| Formula | Symmetry | System | Method | Remark | Cell volume per atom [Å3/atom] | expt. |
|---|---|---|---|---|---|---|
| trigonal ZrSn2S3Se3 | P3m1 | - | rVV10 | - | 25 | - |
| cubic TiRhP | F-43m | - | r²SCAN | - | 16 | - |
| monoclinic Ca2HfVN4 | P2/m | - | r²SCAN+rVV10 | doubtful: a missing or small moment may come from starting with too little spin, or none | 12 | - |
| tetragonal MgCdGe2As4 | I-4 | at 2 GPa | PBEsol | - | 24 | - |
| Zn2GeSiSb4 | I-4 | - | HSE06 | - | 28 | - |
| orthorhombic TiPd2 | Immm | - | PBEsol | - | 15 | - |
| orthorhombic MgRuO4 | Pnc2 | +1.6% biaxial strain in the (001) plane | LDA | - | 10 | - |
| orthorhombic Ir2PdCd3 | Cmmm | - | r²SCAN | - | 17 | - |
| MgGa2SiN4 | I-42m | -3% biaxial strain in the (001) plane | r²SCAN | - | 11 | - |
| PtAl3 | Pmmn | - | PET-OMAD-S (machine-learned potential) | - | 16 | - |
| orthorhombic Ba2Y2AgAuSe2Te4 | Amm2 | - | PBEsol | - | 29 | - |
| orthorhombic WNb2C3 | Amm2 | - | PBEsol | - | 11 | - |
| trigonal LaZrCo2Si2 | P-3m1 | -1% biaxial strain in the (0001) plane | SevenNet-l3i5 (machine-learned potential) | - | 17 | - |
| BaCa2SiO5 | P-42m | - | MACE-MPA-0 (machine-learned potential) | - | 16 | - |
| trigonal Hf2TiS2Se4 | P3m1 | -1.5% biaxial strain in the (0001) plane | rVV10 | - | 23 | - |
| hexagonal Sr2PdCuP2 | P-6m2 | - | r²SCAN | - | 21 | - |
| orthorhombic ZrGeO4 | Cmmm | +1.6% biaxial strain in the (010) plane | SevenNet-0 (machine-learned potential) | - | 12 | unstrained ZrGeO4 (I41/a): volume 10.41 Å³/atom (diffraction) |
| Zr2GaN | R-3m | - | r²SCAN | - | 16 | - |
| ferroelectric orthorhombic HfO2 | - | -1.5% uniaxial strain along [001] | PBEsol | - | 11 | unstrained HfO2 (P21/c): volume 11.53 Å³/atom (diffraction) |
| tetragonal Ta3Nb4 | I4/mmm | -2.4% biaxial strain in the (001) plane | r²SCAN+SOC | - | 18 | - |
| rhombohedral KH | R3m | - | MS1 | - | 23 | KH (Fm-3m): volume 23.15 Å³/atom (diffraction) |
| cubic Li2MgCd | Fm-3m | - | PET-OMAD-S (machine-learned potential) | - | 18 | - |
| monoclinic Al2SSe2 | Cc | -1% biaxial strain in the (010) plane | r²SCAN | - | 24 | - |
| rhombohedral ZnAlBiTe | R3m | - | HSE06 | - | 31 | - |
| monoclinic Ge4Sn3C | Pm | - | MACE-MPA-0 (machine-learned potential) | - | 24 | - |
| cubic Co3NiRu4 | Im-3m | - | LDA | - | 12 | - |
| trigonal Ti6N | P-31m | +1.5% biaxial strain in the (0001) plane | HSE06 | - | 16 | - |
| cubic Ba2NbSnO6 | Fm-3m | - | r²SCAN | - | 15 | - |
| rhombohedral InAl6N7 | R3m | - | PBEsol | - | 11 | - |
| MgV2O6 | C2/m | -2.4% biaxial strain in the (010) plane | PBEsol | - | 13 | unstrained MgV2O6 (C2/m): volume 11.28 Å³/atom (diffraction) |
| orthorhombic Sr3CaS4 | Cmmm | - | SCAN+rVV10 | - | 26 | - |
| tetragonal Ga4PAs2Sb | I-4 | -1% uniaxial strain along [110] | HSE06 | - | 24 | - |